Simulation summary

r2SCAN predicts that CuCl (I41/amd) has a mean atomic volume of 21.4 A^3/atom. Measurements on CuCl (P63mc) find a volume of 21.25 Å³/atom (diffraction).
r2SCAN predicts that Cs$_{2}$NaBF$_{6}$ (Fm$\bar{3}$m, #225) has a formation enthalpy of -2.75 eV per atom.
r2SCAN predicts that intermetallic TaFe$_{4}$Al$_{8}$ (I4/mmm, #139) has a theoretical density of 5.78 g cm⁻³, a decomposition energy (negative if stable) of 18 meV per atom, a cohesion energy of 4.52 eV per atom and a DOS at E$_{F}$ of 0.42 per eV per atom.
PBE gives antiperovskite Sr3SnO (Pm-3m) a total magnetic moment per atom of 0.00 μB per atom.
r2SCAN predicts that SrEu$_{2}$BN$_{3}$ (P4/mmm, #123) has a theoretical density of 6.33 g cm⁻³, a decomposition energy (negative if stable) of 32 meV per atom, a cohesion energy of 5.00 eV per atom and a DOS at E$_{F}$ of 0.13 per eV per atom.
PBE gives MgIrPdGa (F-43m) a formation enthalpy of -0.55 eV per atom.
the Wannier-Mott model (on r²SCAN's masses and permittivity) gives K$_{2}$AgAuCl$_{6}$ (potassium silver gold chloride) (C2/m, #12) a calculated binding energy of the exciton associated with the optical gap of 0.06 eV.
r2SCAN gives CeVO4 (P3121) a calculated band gap E$_{g}$ of 0.58 eV. As measured, CeVO4 (I41/amd) has a band gap of 1.8 eV (powder, diffuse reflectance).